Simulation summary

When trigonal K2GeF6 (+2.4% biaxial strain in the (0001) plane) is calculated with MACE-MPA-0 (machine-learned potential), the volume is 16 Å³ per atom. Experimentally, unstrained K2GeF6 (P-3m1) has a volume of 14.13 Å³/atom (diffraction).

We ran SevenNet-0 (machine-learned potential) on Sr2MgSO6 in Fm-3m and found that its volume is 11 Å³ per atom.

When Li3BiTe4 in I4/mmm is calculated with r²SCAN, the volume is 27 Å³ per atom.

We ran SevenNet-l3i5 (machine-learned potential) on Bi2TeO6 in Aea2 and found that its volume is 14 Å³ per atom.

When C6H4F4Br2P2 in P-1 is calculated with rVV10, the volume is 15 Å³ per atom.

When ZrV3O6 in R-3 is calculated with MACE-MPA-0 (machine-learned potential), the volume is 14 Å³ per atom.

When Co2PtNi in Pmma is calculated with EAM (force field), the volume is 12 Å³ per atom.

When AgAlS2 in P3m1 (-1% uniaxial strain along [11-20]) is calculated with PBEsol, the volume is 18 Å³ per atom. Experiment gives unstrained AgAlS2 (P3m1) a volume of 18.14 Å³/atom (diffraction).

We ran r2SCAN+rVV10 on ZnSn3O4 in P4mm and found that its volume is 17 Å³ per atom.

We ran r²SCAN on D019 Ti3Al and found that its volume is 17 Å³ per atom. Experimentally, Ti3Al (P63/mmc) has a volume of 16.72 Å³/atom (300 K, diffraction).

When Fe3Zn in Immm is calculated with vdW-DF-cx, the volume is 12 Å³ per atom.

We ran PBEsol on W5Al2C3 in R-3m and found that its volume is 13 Å³ per atom.

We ran optB88-vdW on HgInTeI in P3m1 and found that its volume is 37 Å³ per atom.

When A15 V3Ge (+3% uniaxial strain along [110]) is calculated with PET-MAD-S 1.6 (machine-learned potential), the volume is 13 Å³ per atom. In experiments on unstrained V3Ge (Pm-3n), the volume is 13.48 Å³/atom (diffraction).

We ran SevenNet-l3i5 (machine-learned potential) on V3Re3Sb2 in R32 and found that its volume is 15 Å³ per atom.

We ran AM05 on ScAgSe2 in P-3m1 (+1.5% biaxial strain in the (10-10) plane) and found that its volume is 22 Å³ per atom.

When SnSi8C in R3m is calculated with PET-OMat-S (machine-learned potential), the volume is 20 Å³ per atom.

We ran PET-OMAD-S+D3(BJ) (machine-learned potential) on C5H10N2O5 in C2/c and found that its volume is 8 Å³ per atom. When it is measured, the volume is 8.90 Å³/atom (150 K, diffraction).

We ran rSCAN on SrMgLa2O5 in Immm and found that its volume is 15 Å³ per atom.

When CaS2O7 in P-1 is calculated with SevenNet-l3i5 (machine-learned potential), the volume is 17 Å³ per atom.

When BeCu2ZrS4 in Ama2 is calculated with PBEsol, the volume is 17 Å³ per atom.

We ran PBEsol on CrMoAs2 in Pmc21 (at 4 GPa) and found that its volume is 14 Å³ per atom.

We ran MACE-MPA-0 (machine-learned potential) on La4Pd3Rh in P-1 (+1% biaxial strain in the (001) plane) and found that its volume is 26 Å³ per atom.

When Sr2TaNO3 in Immm (at 4 GPa) is calculated with HSE06, the volume is 14 Å³ per atom.

When MoRu5CoAl5 in I-4m2 is calculated with PBEsol, the volume is 13 Å³ per atom.

When Ta5Mo2 in C2/m is calculated with r2SCAN+rVV10, the volume is 17 Å³ per atom.

When Sc4CdCu2Zn in R-3m (+1.5% biaxial strain in the (0001) plane) is calculated with PBEsol, the volume is 18 Å³ per atom.

We ran TM on Sr2CaPBi in P4/mmm and found that its volume is 35 Å³ per atom.

When ScAuIn5 in P4/mmm is calculated with r²SCAN, the volume is 23 Å³ per atom.

We ran PBEsol on Co2Cu3In5 in P3m1 (at 8 GPa) (remark: doubtful: the cell isn't fully relaxed) and found that its volume is 16 Å³ per atom.

We ran r2SCAN+D3(BJ) on TaNbS4 in R3m and found that its volume is 19 Å³ per atom.

When PbHfS3 in R3m is calculated with PET-OMat-S (machine-learned potential), the volume is 26 Å³ per atom. As measured, PbHfS3 (Pnma) has a volume of 23.40 Å³/atom (diffraction).